Within optB88-vdW, CdAsSe3 (space group R-3, No. 148) is found to have a G_H of 15.96 GPa, a Hill Young's modulus E_H of 41.23 GPa, a second-order elastic constant C11 of 75.74 GPa, a second-order elastic constant C12 of 29.55 GPa, a second-order elastic constant C13 of 18.19 GPa and a second-order elastic constant C33 of 36.98 GPa.

Within r2SCAN+D3(BJ), alpha-gallium nitride is found to have a G_H of 114.7 GPa, a Hill Young's modulus E_H of 289.1 GPa, a second-order elastic constant C11 of 367.7 GPa, a second-order elastic constant C12 of 136.9 GPa, a second-order elastic constant C13 of 98.32 GPa and a second-order elastic constant C33 of 406.8 GPa. Experiment gives it a shear modulus of 118 GPa, a Young's modulus of 323 GPa (single crystal, 298 K), a C11 of 390 GPa (single crystal, 300 K), a C12 of 145 GPa (wurtzite, single crystal, bulk), a C13 of 106 GPa (single crystal, 300 K) and a C33 of 379 GPa (wurtzite).

In2AlGaSb4 (space group I-4, No. 82) was studied in PBE+D3(BJ), where its G_H equals 25.30 GPa, its Hill Young's modulus E_H equals 64.37 GPa, its maximum phonon frequency at Γ (simulation cell) equals 313.2 cm⁻¹, its formation energy referenced to the I-42d phases of InGaSb2 and InAlSb2 equals 1.048 meV/atom, its Hill-averaged Poisson ratio equals 0.272 and its empirical Vickers hardness estimate equals 3.821 GPa.

Within MACE-MPA-0+D3(BJ) (machine-learned potential), Ga4TeSe2S (space group Cm, No. 8) is found to have a G_H of 19.46 GPa, a Hill Young's modulus E_H of 48.63 GPa, a maximum phonon frequency at Γ (simulation cell) of 291.1 cm⁻¹, a formation energy referenced to the Cm phases of Ga4Se3S and Ga4Te3S of 8.001 meV/atom and a Hill-averaged Poisson ratio of 0.249.

Within PET-OMAD-S (machine-learned potential), ZrMoTe8 (space group P422, No. 89) is found to have a G_H of 16.57 GPa, a Hill Young's modulus E_H of 42.97 GPa, a second-order elastic constant C11 of 83.62 GPa, a second-order elastic constant C12 of 10.71 GPa, a second-order elastic constant C13 of 11.25 GPa and a second-order elastic constant C33 of 82.76 GPa.

Hg3Zn3Te2SSe3 (space group P31m) was studied in Stillinger-Weber (force field), where its G_H equals 23.19 GPa, its Hill Young's modulus E_H equals 61.91 GPa, its maximum phonon frequency at Γ (simulation cell) equals 397.6 cm⁻¹, its formation energy referenced to the P3m1 phases of HgZnSSe and HgZnTeSe equals -0.279 meV/atom, its Hill-averaged Poisson ratio equals 0.335 and its aggregate compressional wave velocity V_P equals 3.674 km/s.

Within EAM (force field), Ti2W3 (space group C2/m, No. 12) is found to have a G_H of 92.04 GPa, a Hill Young's modulus E_H of 237.7 GPa, a Hill-averaged Poisson ratio of 0.291, an aggregate compressional wave velocity V_P of 4.929 km/s, a v_t (polycrystal) of 2.675 km/s and a θ_D from elastic constants of 347.6 K.

Within PET-MAD-S 1.6 (machine-learned potential), GeSiP2 (space group Cm, No. 8) is found to have a G_H of 58.44 GPa and a Hill Young's modulus E_H of 143.9 GPa.

Na4Ag4Se2TeS (space group I4mm, No. 107) was studied in LDA, where its G_H equals 17.96 GPa, its Hill Young's modulus E_H equals 47.55 GPa, its maximum phonon frequency at Γ (simulation cell) equals 208.6 cm⁻¹ and its formation energy referenced to the P4mm phases of Na2Ag2SeTe and Na2Ag2SeS equals 6.663 meV/atom.

Within MACE-MPA-0 (machine-learned potential), In2Ga2AsSb3 (space group Amm2) is found to have a G_H of 21.21 GPa, a Hill Young's modulus E_H of 55.05 GPa, a Hill-averaged Poisson ratio of 0.298, an empirical Vickers hardness estimate of 3.202 GPa, an aggregate compressional wave velocity V_P of 3.711 km/s and a v_t (polycrystal) of 1.990 km/s.

K6Cl5Br (space group C2/m, No. 12) was studied in PET-OMat-S (machine-learned potential), where its G_H equals 8.85 GPa and its Hill Young's modulus E_H equals 22.30 GPa.

Li4Zn4AsP3 (space group P-43m, No. 215) was studied in PET-OMat-S (machine-learned potential), where its G_H equals 54.37 GPa, its Hill Young's modulus E_H equals 123.7 GPa, its maximum phonon frequency at Γ (simulation cell) equals 394.5 cm⁻¹, its formation energy referenced to the F-43m phases of LiZnP and LiZnAs equals 3.987 meV/atom, its Hill-averaged Poisson ratio equals 0.137 and its aggregate compressional wave velocity V_P equals 5.769 km/s.

Within SevenNet-l3i5 (machine-learned potential), Sc4In2AlGa3N10 (space group Cm, No. 8) is found to have a G_H of 80.73 GPa, a Hill Young's modulus E_H of 212.9 GPa, a maximum phonon frequency at Γ (simulation cell) of 666.2 cm⁻¹, a formation energy referenced to the R-3m phases of Sc2InAl2N5 and Sc2InGa2N5 of 2.663 meV/atom, a Hill-averaged Poisson ratio of 0.319 and an aggregate compressional wave velocity V_P of 7.168 km/s.

Within PET-MAD-S 1.6 (machine-learned potential), PtGe4 (space group P4/nbm) is found to have a G_H of 35.82 GPa, a Hill Young's modulus E_H of 93.65 GPa, a second-order elastic constant C11 of 137.1 GPa, a second-order elastic constant C12 of 60.86 GPa, a second-order elastic constant C13 of 56.03 GPa and a second-order elastic constant C33 of 113.3 GPa.

Within PBE, Cd2Zn5O7 (space group R3m, No. 160) is found to have a G_H of 30.88 GPa, a Hill Young's modulus E_H of 84.95 GPa, a second-order elastic constant C11 of 162.0 GPa, a second-order elastic constant C12 of 85.20 GPa and a second-order elastic constant C13 of 81.30 GPa.

Within SevenNet-0 (machine-learned potential), TaNbC2 (space group P-6m2) is found to have a G_H of 109.0 GPa, a Hill Young's modulus E_H of 287.2 GPa, a second-order elastic constant C11 of 392.9 GPa, a second-order elastic constant C12 of 145.8 GPa, a second-order elastic constant C13 of 185.8 GPa and a second-order elastic constant C33 of 610.5 GPa.